Calculated properties

Task: estimate the HSE12s result for rhombohedral Bi$_2$ZrCa [R$\bar{3}$m] (+2.4% uniaxial strain along [1-100]).
Answer: volume 30.2 Å^3/atom

Q: What does DFT-r2SCAN give for RbZn2BO3Cl2 [R32] (at 1.5 GPa)?
A: The volume is 20.6 Å^3/atom.

Q: What does DFT-r2SCAN give for In3Ga2AsSb4 [Imm2]?
A: The volume is 31.3 Å^3/atom.

Task: estimate the DFT-r2SCAN result for monoclinic Ga$_2$BNP$_2$ [Cm].
Answer: volume 14.2 Å^3/atom

Task: estimate the DFT-PBEsol result for trigonal Pt$_9$TiHf$_2$ [P$\bar{3}$m1] (-1.5% biaxial strain in the (0001) plane).
Answer: volume 15.2 Å^3/atom

Q: What does PET-OMat-S (machine-learned potential) give for BaMnSO [P21/m] (+1% biaxial strain in the (010) plane)?
A: The volume is 21.8 Å^3/atom.

Task: estimate the PET-MAD-S 1.6+D3(BJ) (machine-learned potential) result for cubic InTlFr$_2$Cl$_6$ [Fm$\bar{3}$m].
Answer: volume 33.2 Å^3/atom

Q: What does vdW-DF-cx give for hexagonal AlGaAg$_2$O$_4$ [P$\bar{6}$m2]?
A: The volume is 11.5 Å^3/atom.

Q: What does OFR2 give for monoclinic PtSrP$_2$ [P2/m]?
A: The volume is 21.4 Å^3/atom.

Q: What does DFT-r2SCAN give for rhombohedral Al$_2$ScCNO [R$\bar{3}$m]?
A: The volume is 11.1 Å^3/atom.

Q: What does DFT-HSE06 give for MoWGe4 [Cmmm]?
A: The volume is 14.9 Å^3/atom.

Task: estimate the OFR2 result for monoclinic NiV [P2$_1$/m] (-0.8% uniaxial strain along [010]).
Answer: volume 11.5 Å^3/atom

Task: estimate the DFT-HSE06 result for tetragonal Cu$_2$PdHf$_2$ [I4/mmm].
Answer: volume 16.5 Å^3/atom

Task: estimate the HSEsol result for rhombohedral InB$_3$Sb$_2$As$_2$ [R3m].
Answer: volume 18.7 Å^3/atom

In the lab, AlSb (F-43m) shows a volume of 28.86 Å³/atom (diffraction).
Task: estimate the SCAN+rVV10 result for AlSb.
Answer: volume 29.2 Å^3/atom

Q: What does HSEsol give for monoclinic MoWSiGe$_3$ [Cm]?
A: The volume is 14.2 Å^3/atom.

Q: What does DFT-HSE06 give for MgRuAl [Pmmm]?
A: The volume is 18.2 Å^3/atom.

Task: estimate the DFT-PBEsol result for cubic Hf$_4$N [Pm$\bar{3}$m].
Answer: volume 17.6 Å^3/atom

Task: estimate the rev-vdW-DF2 result for hexagonal Zr$_3$N [P6$_3$22].
Answer: volume 18.0 Å^3/atom

Task: estimate the DFT-r2SCAN result for hexagonal ZnAuLa [P$\bar{6}$m2].
Answer: volume 23.4 Å^3/atom

Q: What does DFT-PBEsol give for trigonal As2 K2 Pb1 Sn1 [P3m1]?
A: The volume is 31.7 Å^3/atom.

When BeLiAs (P4/nmm) is measured, the volume is 14.57 Å³/atom (diffraction).
Task: estimate the MS-B86bl result for tetragonal BeLiAs [P4/nmm].
Answer: volume 14.7 Å^3/atom

Q: What does r2SCAN+rVV10+SOC give for pyrochlore Ti$_2$Lu$_2$O$_7$ (+1% uniaxial strain along [001])?
A: The volume is 11.3 Å^3/atom.

Q: What does DFT (LDA) give for Al2BP2As [I-4m2]?
A: The volume is 17.6 Å^3/atom.